{"compound": "Ga3B5N6Sb2", "space_group": "Pm", "system": "at 7.5 GPa", "method": "GGA-PBEsol", "longest distance from B to its first shell of neighbours [Å]": 1.542, "change in volume [%]": -13.53}
{"compound": "Pb2ZnSTe2", "space_group": "I4/mmm", "method": "SevenNet-0 (machine-learned potential)", "remark": "without LO-TO splitting", "highest zone-center phonon frequency [cm⁻¹]": 262}
{"compound": "α-gallium(III) oxide", "system": "+2.4% (10-10) biaxial strain, out-of-plane dimension fixed", "method": "GGA-PBEsol", "remark": "doubtful", "hole mass (harmonic mean over directions) [m_e]": 1.290}
{"compound": "copper(II) oxide (CuO)", "space_group": "P3m1", "method": "GGA-PBEsol", "reflectance at 589 nm [%]": 37.79, "refractive index at 589 nm": 1.180, "extinction coefficient at 589 nm": 1.683, "refractive index at 193 nm": 1.695, "extinction coefficient at 193 nm": 0.584, "observed": "CuO (tenorite, C2/c): refractive index 2.63 (at 589 nm, single value given for biaxial crystal)"}
{"compound": "Al5PAs3Sb", "space_group": "Imm2", "system": "on the lattice of Ga5PAs3Sb", "method": "GGA-PBEsol", "shear modulus (Hill average) [GPa]": 37.77, "Young's modulus (Hill average) [GPa]": 96.83, "Poisson's ratio (Hill average)": 0.282, "longitudinal speed of sound in a polycrystal [km/s]": 5.823, "transverse speed of sound in a polycrystal [km/s]": 3.210}
{"compound": "GaInCdGeN4", "space_group": "I-4", "method": "HSE", "mean electron effective mass [electron masses]": 0.15}
{"compound": "PuTl2Cl6", "space_group": "P-3m1", "method": "HISS", "theoretical band gap [eV]": 3.80}
{"compound": "m-zirconium dioxide", "system": "[100]–[010] shear strain: +6.75%", "method": "HLE17", "theoretical smallest direct gap [eV]": 4.084, "observed": "unstrained ZrO2 (monoclinic, P21/c): smallest direct gap 5.3 eV (electron energy loss spectroscopy)"}
{"compound": "PbCd5S3Se3", "space_group": "P3m1", "method": "r2SCAN+D3(BJ)", "volume [Å³ per atom]": 28.3}
{"compound": "γ-UNa2F6", "method": "r2SCANh", "net magnetic moment [μB per atom]": 0.22}
{"compound": "Nd3GeN", "space_group": "Pm-3m", "method": "r²SCAN", "net magnetic moment [μB per atom]": 2.15}
{"compound": "NbTaLa2O8", "space_group": "C2", "system": "-0.75% (100) biaxial strain", "method": "SevenNet-l3i5 (machine-learned potential)", "energy relative to the unstrained cell [meV/atom]": 0.770, "mean in-plane stress, positive in tension [GPa]": -1.196}
{"compound": "In2NAs", "space_group": "R3m", "system": "in the unit cell of In2NSb", "method": "MS2", "remark": "doubtful", "mean Fermi velocity [10⁵ m/s]": 3.333}
{"compound": "Zn2AuAg3O8", "space_group": "P-1", "method": "evGW0@r2SCAN", "theoretical band gap [eV]": 2.11}
{"compound": "Ni4CaSrF12", "space_group": "C2/m", "system": "+2% (001) biaxial strain", "method": "HSE", "theoretical band gap [eV]": 6.29}
{"compound": "ZrHf2SiO8", "space_group": "P-42m", "method": "HSE", "theoretical smallest direct gap [eV]": 5.699, "median energy of the optical transitions [eV]": 11.37}
{"compound": "PtCoRhTa", "space_group": "Pmmm", "system": "+1% [001] uniaxial strain", "method": "LDA (VWN)", "density of states within about 0.2 eV of the Fermi level [states/eV per atom]": 0.766, "mean Fermi velocity [10⁵ m/s]": 2.806, "spin polarisation near the Fermi level [%]": -1.85, "largest spin moment on one atom [μB]": 0.210}
{"compound": "Cu2AgScF8", "space_group": "I-4", "system": "+1.2% (001) biaxial strain", "method": "PBE0", "largest spin moment on one atom [μB]": 0.850}
{"compound": "Ba3SiSe", "space_group": "Imma", "method": "vdW-DF-C09", "volume [Å³ per atom]": 41.6}
{"compound": "divanadium pentasulfide (V2S5)", "space_group": "Pmmn", "method": "HSE06+D3", "theoretical smallest direct gap [eV]": 1.463, "median energy of the optical transitions [eV]": 3.894}
{"compound": "PdCo2La6", "space_group": "P-31c", "method": "r²SCAN", "formation energy [eV per atom]": -0.14}
{"compound": "AuScO2", "space_group": "R-3m", "method": "r²SCAN", "mean electron effective mass [electron masses]": 0.63}
{"compound": "Zn3Cd2Se3Te2", "space_group": "R3m", "method": "Stillinger-Weber (force field)", "lowest optical phonon at the zone centre (negative if imaginary) [cm⁻¹]": 34.53}
{"compound": "C10H6S2", "space_group": "P-1", "system": "at 0.5 GPa", "method": "rVV10", "mean electron effective mass [electron masses]": 1.40}
{"compound": "Zn4Mg4S7Se", "space_group": "P3m1", "system": "+3% (10-10) biaxial strain", "method": "r²SCAN", "volume [Å³ per atom]": 22.2}
{"compound": "Ga2ZnIr2Co2Cr", "space_group": "P4mm", "method": "HSE", "remark": "doubtful", "volume [Å³ per atom]": 13.2}
{"compound": "Tl2BaSe2O8", "space_group": "R-3m", "method": "DD-r2SCANH", "theoretical band gap [eV]": 6.91}
{"compound": "Bi4Cd5Sr", "space_group": "P-3m1", "method": "SOGGA", "density of states within about 0.2 eV of the Fermi level [states/eV per atom]": 0.274}
{"compound": "CoK2RbF5", "space_group": "P4/mbm", "method": "PBE+U", "largest spin moment on one atom [μB]": 2.730}
{"compound": "PtCo4Fe", "space_group": "P6/mmm", "system": "[0001]–[11-20] shear strain: +4.5%", "method": "r²SCAN", "remark": "doubtful: the average over energy may be far from the value at the Fermi level itself, and can even change the other way", "density of states within about 0.2 eV of the Fermi level [states/eV per atom]": 0.731}
{"compound": "PtPd2Yb", "space_group": "P4/mmm", "system": "-1.6% (001) biaxial strain", "method": "r²SCAN", "remark": "doubtful", "mean Fermi velocity [10⁵ m/s]": 0.717}
{"compound": "C4H12Ag2N4O8Pt", "space_group": "P21/c", "system": "at 0.5 GPa", "method": "rVV10", "mean electron effective mass [electron masses]": 1.73}